Calculated properties

When tetragonal WSO6 (P4mm, tetragonal) is calculated with LAK (remark: doubtful), the directional harmonic mean hole mass ⟨1/mh*⟩⁻¹ is 1.493 m₀. We ran GW (G0W0@PBEsol) on rhombohedral MgB2ZrO6 (R-3, rhombohedral) and found that its computed band gap is 6.79 eV. We ran r²SCAN on RbAu (Pm-3m) and found that its isotropic shear modulus μ (Hill approximation) is 9.16 GPa, its E_VRH is 23.06 GPa, its stiffness matrix element C11 is 25.45 GPa, its stiffness matrix element C12 is 11.26 GPa and its stiffness matrix element C44 is 10.86 GPa. When hexagonal WN (P63mc, hexagonal) is calculated with GGA-PBE, the DOS within ~0.2 eV of EF is 0.683 states/eV per atom and the mean magnitude of the group velocity on the Fermi surface is 3.582 10⁵ m/s. We ran GGA-PBE on tetragonal GaB2P3 (I-4m2, tetragonal) and found that its CBM effective mass is 0.34 m₀. When monoclinic CdZn3Se2Te2 (Pm, monoclinic) is calculated with GGA-PBEsol, the volume is 26.6 Å³/atom. We ran PBE+D3(BJ) on tetragonal SnMgO2 (P4mm, tetragonal) (at 4 GPa) and found that its volume is 15.0 Å³/atom. We ran PBE+D3(BJ) on AlBN2 (P-6m2) (remark: doubtful) and found that its unit-cell parameter c is 7.374 Å. We ran PBE+D3(BJ) on trigonal WSSe (P-3m1, trigonal) (-1.5% uniaxial strain along [11-20]) and found that its lowest Γ-point phonon frequency excluding acoustic modes (imaginary reported as negative) is 27.87 cm⁻¹, its ⟨ε∞⟩ is 12.37 and its zero-frequency electronic refractive index (directional average) is 3.518. We ran HSE on rhombohedral Al2O3 (R-3, rhombohedral) and found that its computed Eg^dir is 7.511 eV. As measured, Al2O3 (R-3c) has a band gap of 8.8 eV. We ran PET-OMat-S (machine-learned potential) on GaSc4N5 (R3m) and found that its isotropic shear modulus μ (Hill approximation) is 48.53 GPa, its E_VRH is 130.4 GPa, its stiffness matrix element C11 is 223.3 GPa, its stiffness matrix element C12 is 99.16 GPa, its stiffness matrix element C13 is 91.53 GPa and its stiffness matrix element C33 is 242.6 GPa. When Fe5Co3 (Im-3m) is calculated with GGA-PBEsol, the volume is 11.0 Å³/atom.